Computed values

GGA-PBEsol predicts that BaCaAsBr (space group R-3m) (remark: without LO-TO splitting) has a highest zone-center phonon of 202 cm⁻¹.
r2SCAN meta-GGA predicts that CdAs2 (space group I4_122) (-0.8% strain applied along the [001] axis) (remark: without LO-TO splitting) has a highest zone-center phonon of 256 cm⁻¹.
As measured, unstrained HfO2 (P21/c) has a highest zone-centre phonon of 773 cm⁻¹ (Raman scattering). r2SCAN meta-GGA predicts that HfO2 (space group P4_2/nmc) ((100)-plane biaxial strain: +2.4%, cell clamped out of plane) (remark: without LO-TO splitting) has a highest zone-center phonon of 649 cm⁻¹.
HSE06 hybrid DFT gives HgSnF6 (space group R-3) (remark: without LO-TO splitting) a highest zone-center phonon of 609 cm⁻¹.
PET-OMAD-S (machine-learned potential) gives MgZnSe2 (space group Pmn2_1) (constrained to the MgCdSe2 lattice) (remark: without LO-TO splitting) a highest zone-center phonon of 247 cm⁻¹.
HSE06 hybrid DFT gives FeIr7 (space group Fm-3m) (under 10 GPa pressure) (remark: not the ground state; without LO-TO splitting) a highest zone-center phonon of 232 cm⁻¹.
r2SCAN meta-GGA predicts that Nb5Ru (space group Cmmm) (remark: without LO-TO splitting) has a highest zone-center phonon of 252 cm⁻¹.
r2SCAN meta-GGA gives ZnY3N (space group Pmmm) (constrained to the MgY3N lattice) (remark: without LO-TO splitting) a highest zone-center phonon of 367 cm⁻¹.